First-principles data

We ran SOGGA on the orthorhombic ScAlTa2O8 (100) surface (#65) (9.7 Å thick) and found that its electron affinity is 5.87 eV.
When a substitutional Pd impurity at the Cu site (Pd_Cu) in chalcopyrite CuBS2 (site fraction 1/8) is calculated with HSE06 (remark: doubtful), the computed widest gap near the Fermi level is 1.202 eV. Experimentally, undoped CuBS2 (I-42d) has a band gap of 3.61 eV (powder, UV-Vis diffuse reflectance).
When a neutral Nb vacancy (site 2 of 4) in TiNb15 (Pm-3m) (32-atom cell, Nb-rich) is calculated with PBEsol, the formation energy is 2.69 eV.
We ran PET-OMAD-S (machine-learned potential) on the triclinic InGa3PSb3 (010) surface (#1) (6.4 Å thick) and found that its surface energy is 0.49 J/m2.
We ran TASK on a sheet of InGeTe (R-3m) (1 layer) and found that its ionization potential is 5.26 eV.
We ran PBEsol on Hg4Zn2Se3Te2S (Cm) and found that its formation energy is -0.28 eV/atom.
We ran r2SCAN+SOC on the (11-20) surface of AgCu3Al3 (R3m) (6.9 Å film) and found that its density of states within about 0.2 eV of the Fermi level is 0.345 states/eV per atom.
We ran HSE06 on the tetragonal CaInN (110) surface (#129) (10.2 Å thick) (remark: doubtful: it includes the strain energy of another functional's geometry) and found that its surface energy is 0.43 J/m2.
When rock-salt InN (Fm-3m) is calculated with PBEsol, the volume is 12.6 Å³/atom. In experiments on InN (P63mc), the volume is 15.39 Å³/atom (diffraction).
When MnB2 (P6/mmm) is calculated with PBEsol (remark: not the ground state), the lattice constant a is 2.970 Å and the lattice constant c is 2.878 Å. Experiment gives MnB2 (P6/mmm) a = 3.006, c = 3.037 Å (powder X-ray diffraction).
We ran optB88-vdW on a substitutional Lu impurity at the Sn site (Lu_Sn) in Cu3Au-type Ni3Sn (site fraction 1/8) (remark: doubtful: it includes the strain energy of another functional's geometry) and found that its substitution energy is -1.42 eV.
We ran HSE06 on tetragonal KBrF4 (#140) and found that its computed widest gap near the Fermi level is 5.287 eV and its computed gap between filled and empty levels is 5.287 eV.
We ran PBEsol on the monoclinic ZnAl3 (010) surface (#12) (8.4 Å thick) and found that its density of states within about 0.2 eV of the Fermi level is 0.420 states/eV per atom.
When a neutral Mo vacancy in HfZrMoZn (F-43m) (32-atom cell) is calculated with PBEsol, the density of states within about 0.4 eV of the Fermi level is 0.810 states/eV per atom.
When tetragonal SnS2 (#137) is calculated with r2SCAN+D3(BJ), the lattice constant a is 3.758 Å, the lattice constant c is 11.00 Å, the density is 3.909 g/cm³, the mean distance to the nearest neighbour is 2.414 Å and the mean distance from S to its 2 nearest neighbours is 2.414 Å. Measurements on SnS2 (hexagonal, P-3m1) find a density of 4.5 g/cm³.
We ran LC-ωPBE on a neutral Rb vacancy (8-fold site) in Rb3PtH5 (P4/mbm) (36-atom cell) and found that its computed widest gap near the Fermi level is 4.693 eV, its computed gap between filled and empty levels is 2.986 eV, its net spin moment of the cell is 1 μB and its largest spin moment on one atom is 0.457 μB.
When a neutral As vacancy (V_As) in orthorhombic In2Ga2P3As (#42) (32-atom supercell, referenced to the pure elements) is calculated with r2SCAN+D3(BJ) (remark: doubtful: it includes the strain energy of another functional's geometry), the formation energy is 3.01 eV.
We ran r²SCAN on cubic MgRhSb (#216) and found that its density of states within about 0.2 eV of the Fermi level is 0.555 states/eV per atom and its mean Fermi velocity is 7.585 10⁵ m/s.
We ran MACE-MPA-0 (machine-learned potential) on the (001) surface of LaIrO4 (P21/c) (3.7 Å film) and found that its surface energy is 0.89 J/m2.
We ran PBEsol on the monoclinic Ag2Ga2SSe3 (100) surface (#5) (10.9 Å thick) and found that its electron affinity is 4.76 eV.
We ran r²SCAN on a neutral P vacancy (V_P) (site 1 of 2) in monoclinic Al5P3As2 (#5) (30-atom supercell, referenced to the pure elements) and found that its formation energy is 4.75 eV.
When BaSr2Ca3 (P4/mmm) is calculated with r²SCAN, the lattice constant a is 4.757 Å and the lattice constant c is 13.56 Å.
We ran r²SCAN on the (010) surface of MgCu2SiSSe3 (Cm) (4.0 Å film) and found that its computed smallest direct gap is 2.607 eV.
When monoclinic Li2TiO3 (#15) is calculated with LDA, the computed band gap is 2.42 eV.